Simulation summary

r2SCAN gives La2Ni2In [P4/mbm] (+1.5% shear strain between [110] and [001]) a mean nearest-neighbour distance of 2.796 Å, a minimum first-shell distance around Ni of 2.535 Å and a maximum first-shell Ni–neighbour separation r_max of 3.052 Å.
PBE gives Pt2Bi [P4/nmm, no. 129] a mean atomic volume of 20.1 Å³ per atom.
MACE-MPA-0 (machine-learned potential) predicts that LiICl2 [R-3m, no. 166] has a mean atomic volume of 33.2 Å³ per atom.
PBE predicts that W2Al2BC [Amm2, no. 38] has a DOS near EF (about ±0.2 eV) of 0.335 states/eV per atom.
PBEsol predicts that NbCuCoAg [Pmmm, no. 47] has a mean atomic volume of 13.9 Å³ per atom.
PBE predicts that Li2SbNbO6 [R-3, no. 148] (+1.5% axial strain along [0001] at fixed cross-section) has an energy difference ΔE with respect to the unstrained lattice of 1.706 meV per atom and a uniaxial stress σ (positive in tension) of 3.298 GPa.
PBE predicts that TaMo3N4 [R-3m] has a DOS near EF (about ±0.2 eV) of 0.665 states/eV per atom.
PBE0 gives ordered GaP0.25As0.75 [R3m, no. 160] (-0.5% isotropic strain within the (0001) plane) a calculated bandgap energy of 1.96 eV. Experiment gives GaP0.25As0.75 (alloy, F-43m) a band gap of 1.72 eV (film, photoluminescence).